InAl₄BN₆ (#8) / DFT (PBEsol) / mean atomic volume 10 Å³/atom
SrPdCu4 (P-6m2), +1.5% biaxial strain in the (0001) plane / N12 / mean atomic volume 17 Å³/atom
ZnSnBi₂ (#59) / MACE-MPA-0 (machine-learned potential) / mean atomic volume 28 Å³/atom
HfTi₂PdNi₃P₄ (#6), external pressure of 6 GPa / PET-MAD-S 1.6 (machine-learned potential) / mean atomic volume 14 Å³/atom
cubic zirconium oxide (#225) / DFT-LDA / mean atomic volume 11 Å³/atom [lab value: volume 10.99 Å³/atom (diffraction)]
HfTaSi₂C₄ (#156) / DFT (PBEsol) / mean atomic volume 13 Å³/atom
Fr2PdF5 (P4/mmm), +1% biaxial strain in the (001) plane / DFT (PBEsol) / mean atomic volume 23 Å³/atom
UPt₄B (#191) / DFT (PBEsol) / mean atomic volume 16 Å³/atom
AgPt2CoAl4 (Cmmm) / SG4 / mean atomic volume 14 Å³/atom
Sc₄RuCo₃ (#123) / rMS-RPBEl / mean atomic volume 16 Å³/atom
Ni₃Pt₅Si₄ (#5) / PET-OMat-S (machine-learned potential) / mean atomic volume 15 Å³/atom
Li₃NbS₂Se₂ (#35), under biaxial strain of -0.8% in the (100) plane / PET-OMat-S (machine-learned potential) / mean atomic volume 29 Å³/atom
Y4Al5Zn (Amm2) / HSE06 hybrid DFT / mean atomic volume 22 Å³/atom
Zr₄Pd₄In₂BiSb (#82), under biaxial strain of +1% in the (001) plane / r2SCAN meta-GGA / mean atomic volume 22 Å³/atom
Eu₂InBi₅ (#139) / PET-OMat-S (machine-learned potential) (remark: not the ground state) / mean atomic volume 31 Å³/atom
C₁₈H₁₂N₄ (#2) / PET-OMat-S+D3(BJ) (machine-learned potential) / mean atomic volume 11 Å³/atom [lab value: volume 11.19 Å³/atom (295 K, diffraction)]
Ta8Ru3Mg (P4/mmm) / r2SCAN meta-GGA / mean atomic volume 17 Å³/atom
chalcopyrite copper aluminum sulfide, under biaxial strain of -2% in the (110) plane / MACE-MPA-0 (machine-learned potential) / mean atomic volume 18 Å³/atom [lab value: unstrained CuAlS2 (I-42d): volume 18.38 Å³/atom (diffraction)]
AlBNSb (P3m1), at 4 GPa / rev-vdW-DF2 / mean atomic volume 14 Å³/atom
Li2CdSiTe4 (I-42m), -0.75% uniaxial strain along [001] / PET-OMat-S (machine-learned potential) / mean atomic volume 31 Å³/atom
Ta₄BC (#127) / HSE12s / mean atomic volume 13 Å³/atom
Ta₇Ru (#139) / r2SCAN-L / mean atomic volume 18 Å³/atom
Ti3MoGe2 (P-3m1) / DFT (PBEsol) / mean atomic volume 15 Å³/atom
RuIrNi₂Cu₈ (#139) / HSE06 hybrid DFT / mean atomic volume 12 Å³/atom
VNb₅Sn₂ (#115), under biaxial strain of +0.8% in the (100) plane / r2SCAN meta-GGA / mean atomic volume 18 Å³/atom
Ni₄AgPdSn₈ (#12), under biaxial strain of -2% in the (001) plane / HISS / mean atomic volume 19 Å³/atom
V₅S₂ (#139) / r2SCAN+D3(BJ) / mean atomic volume 14 Å³/atom
MgV₂O₄ (#141), external pressure of 10 GPa / N12 / mean atomic volume 10 Å³/atom [lab value: MgV2O4 (Fd-3m) at ambient pressure: volume 10.66 Å³/atom (diffraction)]
CuBeSe₂ (#122), +1% axial strain in the [110] direction / DFT (PBEsol) / mean atomic volume 18 Å³/atom
TaGaF₃ (#221) / SevenNet-l3i5 (machine-learned potential) / mean atomic volume 16 Å³/atom
C₁₆H₂₄Cl₂N₂O₄ (#2), under biaxial strain of +2% in the (001) plane / PET-OMAD-S+D3(BJ) (machine-learned potential) / mean atomic volume 8 Å³/atom [lab value: unstrained C16H24Cl2N2O4 (P-1): volume 8.71 Å³/atom (100 K, diffraction)]
SrCaMg4Cu4 (P-1) / HSE12s / mean atomic volume 23 Å³/atom